HISS run on Ba2Li6In (space group P-3m1, No. 164), uniaxial strain ε = +1.5% along [0001] finished: atomic volume = 29.8 Å^3/atom
HSE06 run on CsKLaBiTe4 (space group P2/m, No. 10) finished: atomic volume = 40.8 Å^3/atom
HSE06+D3 run on C6H10O6 (space group C2, No. 5) finished: atomic volume = 8.7 Å^3/atom [experiment: volume 9.23 Å³/atom (296 K, diffraction)]
rigid-ion Morse (force field) run on NiZrO3 (space group R-3, No. 148) finished: atomic volume = 11.7 Å^3/atom
PBEsol run on Sc3RuIr2In3 (space group P-62m) finished: atomic volume = 18.1 Å^3/atom
r2SCAN+D3(BJ) run on TiVIr6 (space group P-6m2, No. 187), at 10 GPa finished: atomic volume = 13.5 Å^3/atom
PET-OMat-S (machine-learned potential) run on VMnFe4 (space group F-43m, No. 216) finished: atomic volume = 11.8 Å^3/atom
HSE06 run on Cs3TaSe4 (space group I-42m, No. 121) finished: atomic volume = 51.4 Å^3/atom
PET-OMat-S (machine-learned potential) run on NbPd6Cu (space group Amm2, No. 38) finished: atomic volume = 15.2 Å^3/atom
SevenNet-l3i5 (machine-learned potential) run on Nb2Mo5 (space group I4/mmm, No. 139), uniaxial strain ε = +0.8% along [110] finished: atomic volume = 16.6 Å^3/atom
PET-OMAD-S (machine-learned potential) run on BaNa2GeSSe3 (space group Cmm2, No. 35) finished: atomic volume = 25.7 Å^3/atom
PET-MAD-S 1.6 (machine-learned potential) run on CaLa3Pt2Si2 (space group Cm, No. 8) finished: atomic volume = 25.3 Å^3/atom
PET-OMat-S (machine-learned potential) run on C4H7BrINTe2 (space group Cc, No. 9) finished: atomic volume = 18.4 Å^3/atom
r2SCAN-L run on BaSrRh2O6 (space group P3m1), +1.2% biaxial strain in the (0001) plane finished: atomic volume = 14.4 Å^3/atom
r²SCAN run on Ca8Co (space group Fm-3m, No. 225) finished: atomic volume = 38.4 Å^3/atom
r²SCAN run on In5GaP6 (space group P3m1, No. 156), (0001)-plane biaxial strain: +2% finished: atomic volume = 25.6 Å^3/atom
PBEsol run on Au9InSn2 (space group P-6m2, No. 187), (0001)-plane biaxial strain: -1.5% finished: atomic volume = 20.0 Å^3/atom
PBEsol run on CdMg4Se3Te2 (space group Cm) finished: atomic volume = 29.0 Å^3/atom
MACE-MPA-0 (machine-learned potential) run on Zr4InBi (space group Cmmm, No. 65), (100)-plane biaxial strain: +1% finished: atomic volume = 23.1 Å^3/atom
r2SCAN+SOC run on Sc4AuAg2In (space group R-3m) finished: atomic volume = 20.3 Å^3/atom
SevenNet-l3i5 (machine-learned potential) run on V3GeSi5 (space group I4mm, No. 107) finished: atomic volume = 13.2 Å^3/atom
HSE12s run on KHgCl3 (space group Pm-3m) finished: atomic volume = 29.3 Å^3/atom
PBEsol run on MgCdZn2O4 (space group Pmm2) finished: atomic volume = 12.8 Å^3/atom
MACE-MPA-0 (machine-learned potential) run on PdNi3B2 (space group Fmm2, No. 42) finished: atomic volume = 9.7 Å^3/atom
PBEsol run on AcMnTeO6 (space group P312) (remark: doubtful) finished: atomic volume = 13.8 Å^3/atom
TPSSh run on Cd2Hg2STe3 (space group P3m1, No. 156) finished: atomic volume = 33.4 Å^3/atom
r²SCAN run on NbWCo9Cu (space group R3m, No. 160) finished: atomic volume = 11.5 Å^3/atom
PET-OMat-S (machine-learned potential) run on LuCoF5 (space group C2/c, No. 15) finished: atomic volume = 14.4 Å^3/atom
r2SCAN+D3(BJ) run on MgSiO3 (space group P21/c), +1% biaxial strain in the (100) plane finished: atomic volume = 10.4 Å^3/atom [experiment: unstrained MgSiO3 (Pbca): volume 10.40 Å³/atom (diffraction)]
r²SCAN run on PX-phase PTO, at 10 GPa finished: atomic volume = 13.1 Å^3/atom [experiment: PbTiO3 (I4/m) at ambient pressure: volume 14.65 Å³/atom (293 K, diffraction)]
PBEsol run on ZrNi5 (space group C2/m) finished: atomic volume = 11.9 Å^3/atom
revTPSS run on SbRuO3 (space group Pm-3m) finished: atomic volume = 12.1 Å^3/atom